Computed values

According to PBE, triclinic ordered Cd0.25Zn0.75O (space group P1, triclinic) (ordered P1 structure with 42% unlike-atom pairs) (remark: doubtful: it includes the strain energy of another functional's geometry) has an energy difference ΔE with respect to the Cm ordered configuration of -0.057 meV per atom.
At the MACE-MPA-0+D3(BJ) (machine-learned potential) level, monoclinic In3As2Sb (space group Pm, monoclinic) shows a volume per atom of 30.6 Å³/atom.
According to PET-MAD-S 1.6 (machine-learned potential), trigonal Na3Cl2I (space group P-3m1, trigonal) (+1.6% (0001) biaxial strain) has a volume per atom of 25.9 Å³/atom.
At the WC level, trigonal LiAlS2 (space group P3m1, trigonal) (-1.5% (0001) biaxial strain) shows a calculated smallest direct gap of 1.527 eV.
According to PBE, monoclinic Ru3CoNi4 (space group P2/m, monoclinic) (+3.38% shear, axes [001] and [010]) has a net magnetic moment μ of 0.39 μB/atom.
At the r2SCAN+rVV10 level, rhombohedral ordered GeS0.5Se0.5 (space group R-3m, rhombohedral) (remark: doubtful: it includes the strain energy of another functional's geometry) shows a ΔHf of -0.19 eV/atom.
At the r2SCAN+rVV10 level, hexagonal ordered W0.5Mo0.5S2 (space group P-6m2, hexagonal) (remark: doubtful) shows a me* of 0.65 m0.
At the HSE06 level, rhombohedral Bi2RuAlO6 (space group R-3, rhombohedral) shows a net magnetic moment μ of 0.10 μB/atom.
According to PBEsol, cubic Ba2SnRuO6 (space group Fm-3m, cubic) has a volume per atom of 13.4 Å³/atom.
According to LDA, Co8GeN (space group P-42m) has a net magnetic moment μ of 0.90 μB/atom.
According to r2SCAN, monoclinic SnGe3Si2N8 (space group Pm, monoclinic) (+4.5% shear, axes [001] and [010]) (remark: doubtful) has a hole effective mass (harmonic mean over directions) of 1.440 m0.
According to MACE-MPA-0 (machine-learned potential), tetragonal NiFeCo (space group I4mm, tetragonal) has an elastic stiffness constant C44 of 106.4 GPa, a VRH Poisson's ratio of 0.317, a longitudinal sound velocity vl (polycrystalline) of 5.619 km/s, a transverse sound velocity vt of the polycrystalline aggregate of 2.906 km/s and a Debye temperature from elastic constants of 431.9 K. Measurements on NiFeCo (alloy, Fm-3m) find a Poisson's ratio of 0.34 (isotropic average from single-crystal sound velocities).
At the MACE-MPA-0 (machine-learned potential) level, tetragonal B2CoNi (space group P4/mmm, tetragonal) shows a ΔHf of -0.10 eV/atom.
At the LDA level, rhombohedral Na2HCl (space group R-3m, rhombohedral) shows a bulk modulus K of 27 GPa.
At the WC level, rhombohedral Sn (space group R-3, rhombohedral) shows an average DOS within approximately ±0.2 eV of the Fermi level of 0.226 states/eV per atom.
According to PBEsol, a nanosheet of ordered W0.5Mo0.5Te2 has a unit-cell edge length a of 3.494 Å, a cell length b of 6.053 Å, a mean nearest-neighbor separation of 2.706 Å, a vertical height h between the lowest and highest atoms of 3.613 Å, a d_min(Te–first shell) of 2.705 Å and a maximum first-shell Te–neighbour separation r_max of 2.711 Å.
At the r2SCAN level, alpha-WO3 (space group P4/nmm, tetragonal) shows a volume per atom of 14.0 Å³/atom. As measured, it has a volume of 13.83 Å³/atom (diffraction).
According to LDA, a nanosheet of ordered Ge0.5Sn0.5Se2 (keeping the ZrSnSe4 lattice) has a valence band maximum below the vacuum level of 6.05 eV.
According to PBEsol, tetragonal Ti2TaNi2Al11 (space group P4mm, tetragonal) has an average DOS within approximately ±0.4 eV of the Fermi level of 0.403 states/eV per atom.
According to PBE, rhombohedral CdInGaO4 (space group R3m, rhombohedral) (keeping the CdInAlO4 lattice) has a calculated band gap of 0.87 eV.
At the MACE-MPA-0 (machine-learned potential) level, LiCd7 (space group P-6m2) shows a lowest optical-branch frequency at the BZ center (negative for an imaginary mode) of 15.75 cm^-1.
At the GW (G₀W₀@PBEsol) level, monoclinic LiOH (space group P21/m, monoclinic) shows a calculated smallest direct gap of 7.549 eV.
At the PBE level, PbGeO2S2 (space group Cmmm) shows a volume per atom of 17.6 Å³/atom.
At the PBEsol level, a sheet of VNI shows an average DOS within approximately ±0.2 eV of the Fermi level of 0.751 states/eV per atom.